First-principles data

According to DFT (r2SCAN), FePd4Ni4 in I4/mmm (+1.5% biaxial strain in the (110) plane) has a net magnetization of 0.84 μ_B/atom.
At the DFT (LDA) level, VSn2S6 in C2/m shows a net magnetization of 0.11 μ_B/atom.
At the mBEEF level, the scandium manganese carbide ScMnC2 in P4/nmm, tetragonal shows a net magnetization of 0.52 μ_B/atom.
At the DFT (r2SCAN) level, Fe2O in P-3m1 shows a net magnetization of 2.26 μ_B/atom.
According to PBEsol+SOC, AgFeIr2 in Fm-3m has a net magnetization of 0.85 μ_B/atom.
At the DFT (PBEsol) level, MnNi5Ga6 intermetallic in Immm, orthorhombic ((001) plane strained biaxially by -1%) (remark: not the ground state) shows a net magnetization of 0.13 μ_B/atom.
According to hybrid DFT (HSE06), RbCrS2O8 in P-3, trigonal (+3.6% shear deformation between [0001] and [1-100]) has a net magnetization of 0.25 μ_B/atom. When unstrained RbCrS2O8 (P-3) is measured, the saturation moment per atom is 0.25 μB (powder, 1.8 K, magnetisation against field).
At the DFT (r2SCAN) level, the magnesium manganese molybdenum oxide MgMnMo2O8 in P2, monoclinic shows a net magnetization of 0.42 μ_B/atom.